Calculated properties

ZnNbF6 (P312, No. 149); SevenNet-0 (machine-learned potential); lowest optical phonon at the zone centre (negative if imaginary) 86.35 cm⁻¹
Ti5Ir3 (P4/mmm, No. 123), Mg at the Ti position (site 3 of 3), 1 out of 20; revTPSS; density of states within about 0.4 eV of the Fermi level 0.782 states/eV per atom
La2IrPd (110) surface (Fm-3m, No. 225), d_slab = 7.6 Å; rev-vdW-DF2; work function 3.2 eV
Sc3GaAlN5 (010) surface (Imm2, No. 44), d_slab = 8.8 Å; r²SCAN; calculated smallest direct gap 1.241 eV
ZrW2MoN2 (P4mm); HSE; density of states within about 0.2 eV of the Fermi level 0.468 states/eV per atom
fluorite-type PtSn2, Co at the Pt position, 1 out of 8; r²SCAN; lattice constant a 6.433 Å; mean distance from the doped site to its 8 nearest neighbours 2.701 Å; change in volume per atom -2.189 %
MgScRhPd (110) surface (F-43m, No. 216), d_slab = 8.9 Å; optB86b-vdW (remark: doubtful); density of states within about 0.2 eV of the Fermi level 0.493 states/eV per atom
Nb2CrMn (110) surface (Fm-3m, No. 225), d_slab = 8.6 Å; GGA-PBEsol; work function 4.6 eV
Cs2MnSnTe4 (Fddd, No. 70); HISS; calculated band gap 1.4 eV
Ta3NbSn2O12 (P1, No. 1); GGA-PBEsol; formation energy -2.5 eV/atom
ScNbPd14 (P4/mmm, No. 123), Pt at the Pd position (site 2 of 5), 1 out of 28; GGA-PBEsol; density of states within about 0.4 eV of the Fermi level 1.008 states/eV per atom
Cs2UBr6 (Fm-3m, No. 225); GGA-PBEsol; lattice constant a 11.01 Å; density 4.901 g/cm³; mean distance to the nearest neighbour 3.003 Å; mean distance from Cs to its 12 nearest neighbours 3.891 Å [measured: a = 11.07 Å (X-ray powder diffraction)]
Ni2SeS3, two-dimensional structure; r²SCAN; electron affinity 5.2 eV
MnPtCuAl (F-43m, No. 216); GGA-PBEsol; lattice constant a 5.995 Å; density 10.50 g/cm³; mean distance to the nearest neighbour 2.596 Å; shortest distance between two atoms 2.596 Å
Y2Cr2CSi2 (C2/m), (100) surface, 4.3 Å film; HSE; calculated band gap 0.0 eV
Sc4FeRh3 (I4/mmm), neutral Sc-on-Rh antisite (site 2 of 2), 32-atom cell, from the pure elements; MS-B86bl (remark: doubtful: it includes the strain energy of another functional's geometry); formation energy 3.3 eV
Ti3VAl2N2 (11-20) surface (P3m1, No. 156), d_slab = 5.9 Å; GGA-PBEsol; density of states within about 0.2 eV of the Fermi level 0.726 states/eV per atom
Pd2NiF8 (C2/m), (100) surface, 4.5 Å film; WC (remark: not the ground state; doubtful: it includes the strain energy of another functional's geometry); surface energy 0.8 J/m2
BaWO4 (C2/c), V substituting for W, 1 in 4; GGA-PBEsol (remark: doubtful: it relaxed to a cell whose proportions differ from the given one's by over 8%); net spin moment of the cell 1 μB; largest spin moment on one atom 0.198 μB
PtIn5 (100) surface (I4/mcm, No. 140), d_slab = 7.0 Å; PET-MAD-S 1.6 (machine-learned potential); surface energy 0.6 J/m2
Fr2KRuF6 (Fm-3m, No. 225), neutral K on the Fr site, relative to the pure elements, supercell of 30 atoms; GGA-PBEsol; formation energy 0.2 eV
Ta4Mn (I4/m), (110) surface, 15.3 Å film; HSE; calculated band gap 0.0 eV
MgZrAl (P-62m), (10-10) surface, 6.8 Å film; LDA; density of states within about 0.2 eV of the Fermi level 1.105 states/eV per atom
Mg3CdTi4N8 (P1, No. 1); r²SCAN; volume 13 Å³/atom